Calculated properties

Sb8Te3Se9 (No. 6), +1% [010] uniaxial strain, lateral dimensions fixed by PBE+D3(BJ) => energy relative to the unstrained cell 0.597 meV/atom, uniaxial stress, positive in tension 0.732 GPa
WS2 (No. 194), under biaxial strain of +1% in the (0001) plane by GFN1-xTB (tight binding) => calculated smallest direct gap 1.986 eV; vs experiment: unstrained WS2 (P63/mmc): smallest direct gap = 1.97 eV (spectroscopic ellipsometry)
PtCu (P-6m2) by PBE+SOC => density of states within about 0.2 eV of the Fermi level 0.438 states/eV per atom, mean Fermi velocity 6.727 10⁵ m/s
FeNiP (No. 6), under biaxial strain of +1% in the (010) plane by PBE => net magnetic moment 0.38 μB/atom
Zn4InGaO7 (No. 194), under biaxial strain of +2.4% in the (0001) plane by mBJ => calculated band gap 2.63 eV; vs experiment: Zn4InGaO7 (amorphous): optical gap = 2.85 eV (298 K, nominal target composition, film Zn content differs, Tauc plot)
Sr2ZrTiO6 (No. 38), Amm2 symmetry before relaxation by LDA => calculated band gap 2.80 eV
NbW (No. 65) by SevenNet-0 (machine-learned potential) => volume 17.1 Å³/atom
SnGeS4 (P2/m), +4.5% shear strain between [010] and [001] by HSE06@PBE => calculated band gap 1.43 eV
TaNb3As2P2 (No. 8) by PET-OMat-S (machine-learned potential) => formation energy -0.79 eV/atom
GeHf2O6 (C2) by RPBE => calculated smallest direct gap 4.708 eV
Al3InP4 (Amm2) by PBE (remark: without LO-TO splitting) => highest zone-center phonon frequency 421 cm-1
YP (No. 225) by PBEsol => density 4.525 g/cm³, mean distance to the nearest neighbour 2.802 Å, lattice constant a 5.604 Å, mean distance from the P site to its 6 nearest neighbours 2.802 Å; vs experiment: density = 4.32 g/cm³ (X-ray), a = 5.661 Å (X-ray diffraction)
NiSnC (No. 216) by PBE => formation energy 1.23 eV/atom
CuIn2GeO6 (P-6m2) by PBEsol+D3(BJ) => net magnetic moment 0.11 μB/atom
orthorhombic GeS (No. 62), -2% uniaxial strain parallel to [001] by rev-vdW-DF2 => volume 20.6 Å³/atom; vs experiment: unstrained GeS (Pnma): volume = 20.48 Å³/atom (diffraction)
K5AgTe3 (No. 189) by PBEsol (remark: doubtful) => hole mass (harmonic mean over directions) 3.405 m_e